DFT results

Compound & Symmetry & Functional & Average volume per atom [Å³/atom] & lab value \\
\hline
Ca$_{6}$TiO$_{8}$ (calcium titanium oxide) & Fm-3m & r²SCAN+rVV10 & 13.8 & - \\
SrMg$_{2}$Ga$_{2}$N$_{4}$ (strontium magnesium gallium nitride) & Cm & r²SCANh & 12.7 & - \\
YAlN2 & Pmc21 & DFT-HSE06 & 13.8 & - \\
CaGe2O5 & Pbam & r²SCANh & 10.8 & CaGe2O5 (P1): volume = 11.28 Å³/atom (diffraction) \\